Computed values

We ran DFT (PBEsol) on Ni₃Fe₂Mn (Pmmm) and found that its volume per atom is 10.7 Å³ per atom.
When InPbSi (P63/mmc) (at 1.5 GPa) is calculated with r2SCAN meta-GGA, the volume per atom is 24.0 Å³ per atom.
When zinc-blende ScN is calculated with DFT (PBEsol), the volume per atom is 14.2 Å³ per atom. In experiments on ScN (Fm-3m), the volume is 10.94 Å³/atom (diffraction).
We ran PET-OMat-S (machine-learned potential) on HfZrO4 (R-3m) and found that its volume per atom is 11.0 Å³ per atom.
When HfAl₂PbO₆ (I-42m) is calculated with r2SCAN meta-GGA, the volume per atom is 10.3 Å³ per atom.
We ran RPBE on Ga (Cmce) (-2.4% biaxial strain in the (001) plane) and found that its volume per atom is 20.9 Å³ per atom. As measured, unstrained Ga (Cmce) has a volume of 19.59 Å³/atom (diffraction).
We ran DFT (PBE) on MoNb₂HfN₄ (Cm) (+0.75% uniaxial strain along [001]) and found that its volume per atom is 10.8 Å³ per atom.
We ran DFT (PBE) on Mn2PdZn (P4/mmm) (+0.5% biaxial strain in the (001) plane) and found that its volume per atom is 14.6 Å³ per atom.
We ran r2SCAN meta-GGA on WMgSr₂O₆ (Fm-3m) (+1.2% biaxial strain in the (001) plane) and found that its volume per atom is 12.6 Å³ per atom.
When 1T-SnSe₂ is calculated with DFT-LDA, the volume per atom is 24.5 Å³ per atom. In experiments on SnSe2 (P-3m1), the volume is 25.73 Å³/atom (diffraction).
When Cu₂AgNi (P2₁/m) (-1% biaxial strain in the (010) plane) is calculated with EAM (force field), the volume per atom is 13.3 Å³ per atom.
When Nb₂CN (R-3m) (-0.8% uniaxial strain along [0001]) is calculated with DFT (PBEsol), the volume per atom is 11.0 Å³ per atom.
When Ni₉PtFeMn (P3m1) (-0.8% biaxial strain in the (0001) plane) is calculated with DFT (PBEsol), the volume per atom is 11.0 Å³ per atom.
We ran DFT (PBEsol) on B₂AsSb (P-4m2) and found that its volume per atom is 15.7 Å³ per atom.
When Mn₂Ca₃O₇ (Cmc2₁) (-1.5% uniaxial strain along [001]) is calculated with DFT (PBEsol), the volume per atom is 10.9 Å³ per atom. As measured, unstrained Mn2Ca3O7 (Cmc21) has a volume of 11.10 Å³/atom (298 K, diffraction).
We ran r2SCAN meta-GGA on CrRuCN (P6₃mc) and found that its volume per atom is 9.2 Å³ per atom.